DFT results

Compound; Space group; Case; experiment; Functional; Remark; Result
Cd₃Zn₃S₄Se₂; P4̄m2; neutral Zn monovacancy (next to 4 S), 24-atom cell; -; DFT-HSE06; doubtful: the moment doesn't fit the electron count, so bands are partly filled on this k-mesh; "calculated maximum gap around the Fermi energy 1.811 eV; calculated HOMO-LUMO gap 0.000 eV; net magnetic moment of the simulation cell (spin only) 1 μ_B; maximum local spin moment 0.237 μ_B"
ordered ZnS₀.₁₂₅Se₀.₅Te₀.₃₇₅; Pm; -; -; OFR2; -; "calculated maximum gap around the Fermi energy 0.726 eV; calculated HOMO-LUMO gap 0.726 eV"
BaCu₃O₄ (barium copper oxide); Cmmm; substitutional Lu on the Ba site, 1 in 4; -; DFT-HSE06; doubtful: the moment doesn't fit the electron count, so bands are partly filled on this k-mesh; "calculated maximum gap around the Fermi energy 2.161 eV; calculated HOMO-LUMO gap 0.000 eV; net magnetic moment of the simulation cell (spin only) 4.75 μ_B; maximum local spin moment 0.646 μ_B"
CdZn4S5; Cm; neutral S vacancy (site 2 of 5), 30-atom cell; CdZn4S5 (alloy, F-43m): band gap = 3.25 eV (film, 190 nm, optical absorption); DFT-HSE06; -; "calculated maximum gap around the Fermi energy 2.671 eV; calculated HOMO-LUMO gap 2.671 eV"